Computed values

rhombohedral dibarium nitride (space group R-3m, no. 166), (0001)-plane biaxial strain: +3%
functional: rVV10
near-Fermi-level density of states (DOS, window half-width ≈ 0.2 eV): 0.619 states/eV per atom
average Fermi velocity: 2.787 10⁵ m/s

hexagonal indium(III) nitride, pressurized to 3 GPa
functional: PBEsol
elastic stiffness coefficient c44: 47.18 GPa
isotropic Poisson ratio (VRH): 0.342
polycrystalline longitudinal sound velocity: 5.572 km s⁻¹
polycrystalline transverse sound velocity: 2.731 km s⁻¹
θ_D^el: 369.6 K
experimental value: InN (P63mc): C44 55 GPa (film, grazing-incidence inelastic x-ray scattering); InN (wurtzite, P63mc) at ambient pressure: Debye temperature 660 K (calorimetric, calorimetry)

trigonal Pt2CuAl (space group P3m1, no. 156), lattice fixed to that of Ag2CuAl
functional: PBE
near-Fermi-level density of states (DOS, window half-width ≈ 0.2 eV): 0.442 states/eV per atom
average Fermi velocity: 5.455 10⁵ m/s

cubic boron arsenide (space group F-43m, no. 216), pressurized to 3 GPa
functional: GW (G0W0 from PBEsol)
computed lowest direct bandgap: 4.133 eV
experimental value: BAs (zinc blende, F-43m) at ambient pressure: smallest direct gap 4.12 eV (300 K, spectroscopic ellipsometry)

Ba2Mg4BiAs3 (space group Cm)
functional: PBEsol
cell volume per atom: 28.1 A^3/atom

trigonal CaCd2As2 (space group P-3m1, no. 164)
functional: PBEsol
remark: doubtful
lattice thermal conductivity parallel to c (300 K): 2.051 W/(m K)

cubic sodium telluride (space group Fm-3m, no. 225), -2.4% biaxial (001) strain at constant perpendicular cell length
functional: WC
direction-averaged hole mass m_h (harmonic mean): 0.627 m_e
strain energy per atom: 5.830 meV/atom
avg. in-plane stress (+ = tension): -1.222 GPa

trigonal HfSiC2 (space group P3m1, no. 156), +3% strain applied along the [1-100] axis
functional: LDA
conduction-band effective mass: 0.31 m_e

hexagonal tungsten phosphide (space group P63/mmc, no. 194)
functional: PET-MAD-S 1.6 (machine-learned potential)
cell volume per atom: 14.5 A^3/atom
experimental value: WP (Pnma): volume 14.39 Å³/atom (diffraction)

trigonal BeZnS2 (space group P3m1, no. 156)
functional: PET-OMAD-S (machine-learned potential)
elastic stiffness coefficient c44: 39.85 GPa
isotropic Poisson ratio (VRH): 0.271
polycrystalline longitudinal sound velocity: 6.498 km s⁻¹
polycrystalline transverse sound velocity: 3.643 km s⁻¹
θ_D^el: 472.3 K

rhombohedral GaBAsSb (space group R3m, no. 160), (0001)-plane biaxial strain: +0.8%
functional: MACE-MPA-0 (machine-learned potential)
lowest optical phonon frequency at Γ (imaginary shown as negative): 71.73 cm^-1

tetragonal hafnium dihydride
functional: PBEsol
ab-plane ρ × λ: 18.99 10⁻¹⁶ Ω m²
ρλ along the c-axis: 18.06 10⁻¹⁶ Ω m²